crystal & space group & case & functional & remark & result & measured \\
\hline
trigonal Ga₄NP₂As & P3m1, #156 & - & GFN1-xTB (tight binding) & - & volume 20.5 Å³ per atom & - \\
tetragonal CaWO₄ & I4₁/a, #88 & under +6.75% shear between [110] and [001] & HSE06+BSE & - & binding energy of the first direct exciton 1.404 eV; excitation energy of the lowest-lying bright excitonic state 4.472 eV; optical reflectance for 589 nm light 12.01 %; n(589 nm) 2.061 & unstrained CaWO4 (scheelite, I41/a): refractive index = 1.92 (at 589 nm, mean index) \\
tetragonal GeS₂ & P4₁2₁2, #92 & - & r²SCAN-L & - & average electron effective mass 0.69 m_e & - \\
cubic Ba₂CaSeO₆ & Fm3̄m, #225 & - & PBEsol & - & formation enthalpy -2.32 eV per atom & - \\
monoclinic MoBr₄ & C2/m, #12 & uniaxial ε_[001] = +1.6%, ε_⊥ = 0 & LDA & - & maximum local spin moment 0.000 μ_B & - \\
monoclinic Hf₂TiS₄Se₂ & Cm, #8 & - & rev-vdW-DF2 & - & average Ti-site bond length (6 nearest neighbors) 2.477 Å & - \\
AuCu5 & Pmmn & - & EAM (force field) & - & volume 12.6 Å³ per atom & - \\
Ru3GaC & Pm-3m & - & r2SCAN & - & density ρ 10.02 g/cm³; mean NN distance 2.163 Å; lattice parameter along the a axis 3.996 Å; average Ru-site bond length (2 nearest neighbors) 1.998 Å & - \\
CuFePb & P4/nmm & on the lattice of CuFeSb & PBEsol & - & average DOS within approximately ±0.2 eV of the Fermi level 0.649 states/eV per atom; spin polarization near the Fermi level -32.94 %; maximum local spin moment 2.185 μ_B; orbital magnetic moment μ_L of the most magnetic species 0.052 μ_B & - \\
Nb4GaS8 & F-43m & at 4 GPa & r2SCAN & - & average DOS within approximately ±0.4 eV of the Fermi level 0.473 states/eV per atom & - \\
2H-BaNiO₃ & - & - & vdW-DF3-opt2 & - & volume 13.2 Å³ per atom & volume = 13.20 Å³/atom (diffraction) \\
hexagonal LaRhZn & P6̄2m, #189 & - & LDA (VWN) & - & average DOS within approximately ±0.2 eV of the Fermi level 0.506 states/eV per atom & - \\
Ba2Ir2Al7Tl & P2/m & - & mBEEF & doubtful: it includes the strain energy of another functional's geometry & formation enthalpy -0.47 eV per atom & - \\
trigonal ordered Hg₀.₅Zn₀.₅Se₀.₈₇₅Te₀.₁₂₅ & P3m1, #156 & - & PBEsol & - & volume 26.2 Å³ per atom & - \\
beta-Si₃N₄ & P6₃/m, #176 & under uniaxial strain of -2.4% in the [0001] direction & r²SCAN+rVV10 & doubtful & hole effective mass (harmonic mean over directions) 1.208 m_e & - \\
Pt5Cu3 & Cmmm & - & HSE06 & without LO-TO splitting & highest Γ-point phonon frequency 216 cm^-1 & - \\